DFT results

CuSe (F-43m) by r2SCAN → volume per atom 20.1 Å³/atom [lab value: CuSe (P63/mmc): volume 19.31 Å³/atom (diffraction)]